We ran DFT (PBEsol) on ordered In₀.₇₅Al₀.₂₅P (Cm) and found that its mean electron mass is 0.09 electron masses.
We ran DFT (PBEsol) on a (101̄0)-oriented surface of AgCl (P6₃mc) (14.6 Å film) and found that its calculated band gap is 1.42 eV. When bulk AgCl (Fm-3m) is measured, the band gap is 3.2 eV (indirect).
We ran DFT (PBEsol) on a (101)-oriented surface of CuO (P4₂/mmc) (5.0 Å film) and found that its work function is 5.66 eV. When CuO (tenorite, C2/c) is measured, the work function is 5.3 eV.
We ran DFT (PBE) on I substituting for Te in TaMoS2Te2 (P-6m2) (1 in 8) and found that its density of states within about 0.4 eV of the Fermi level is 0.493 states/eV per atom.
When spinel MgO₄Rh₂ is calculated with DFT (PBE) (remark: doubtful), the static permittivity is 10.8.
We ran PET-OMAD-S (machine-learned potential) on AsNbPTa (Imm2) and found that its bulk modulus is 177 GPa.
We ran DFT (r2SCAN) on a sheet of TiOBr and found that its lattice constant a is 3.377 Å, its lattice constant b is 4.023 Å and its height between the outermost atoms is 5.184 Å.
When a sheet of BrClCu (Cm) (5 layers) is calculated with PBE+D3(BJ), the calculated band gap is 0.00 eV.
When a (112̄0)-oriented surface of C₂SiZr (R3m) (4.9 Å film) is calculated with optB88-vdW, the work function is 3.53 eV.
We ran DFT (PBE) on bcc Fe and found that its volume is 11.4 Å³ per atom. In experiments on it, the volume is 11.76 Å³/atom (298 K, diffraction).
We ran DFT (PBEsol) on ordered Al₀.₂₅In₀.₇₅N (P4̄3m) and found that its bulk modulus is 150 GPa.
We ran DFT (PBEsol) on AlFe (Pm-3m) and found that its volume is 11.6 Å³ per atom. In experiments on AlFe (Pm-3m), the volume is 12.32 Å³/atom (diffraction).
We ran DFT (PBE) on Pb2SeS (P4/mmm) and found that its highest zone-centre vibration of the computed cell is 94.98 cm⁻¹.
We ran HSE06@PBE on InGaZnO4 (R3m) and found that its calculated band gap is 3.06 eV. As measured, InGaZnO4 (R-3m) has a band gap of 3.5 eV (single crystal).
When the neutral vacancy in Se (P3₁21) (27-atom cell, from the pure elements) is calculated with DFT (PBEsol), the defect formation energy is 1.21 eV.
When an In-on-Cu substitution in AlCu (P6̄m2) (1 in 18) is calculated with SevenNet-0 (machine-learned potential), the substitution energy is 0.99 eV.